{"formula": "Sn2S3Se", "case": "sheet", "xc": "HSE06@PBE", "E_vac − E_CBM [eV]": 4.95}
{"formula": "trigonal Pb3S2Se", "sg": "No. 164", "case": "neutral Pb vacancy (VPb) (next to 3 S and 3 Se), 24-atom cell, μ_i = μ_i(pure element)", "xc": "MACE-MPA-0 (machine-learned potential)", "formation enthalpy [eV]": 1.80}
{"formula": "rhombohedral Al2CdMgSc4", "sg": "No. 166", "case": "neutral Al on the Cd site (AlCd), 32-atom supercell", "xc": "r2SCAN", "electronic density of states near the Fermi level (within about 0.4 eV) [states/eV per atom]": 0.622}
{"formula": "rhombohedral AlInO6ScY", "sg": "No. 146", "case": "Si-for-Al substitution (SiAl), 1 of 4 replaced", "xc": "r²SCAN+D3(BJ)", "remark": "doubtful", "total magnetization of the cell [μ_B]": 0.407, "largest atomic spin magnetic moment [μ_B]": 0.016}
{"formula": "NbSi2C3", "sg": "P3m1", "case": "B substituting for C (next to 1 Nb and 3 Si), 1 in 12", "xc": "r2SCAN", "energy of substitution [eV]": 1.08}
{"formula": "rhombohedral O3Rb2Sn2", "sg": "No. 166", "measured": "volume 23.07 Å³/atom (diffraction)", "xc": "PBE+D3(BJ)", "average volume per atom [Å³ per atom]": 23.2}
{"formula": "Li2NbBiO6", "sg": "R3", "case": "neutral Li vacancy (site 2 of 2), 40-atom cell", "xc": "PBEsol", "total magnetization of the cell [μ_B]": 0.999, "largest atomic spin magnetic moment [μ_B]": 0.149}
{"formula": "CoNiSi2", "sg": "Pmm2", "case": "(110) surface, 4.4 Å film", "xc": "LDA", "remark": "doubtful: it includes the strain energy of another functional's geometry", "surface energy γ [J/m2]": 1.66}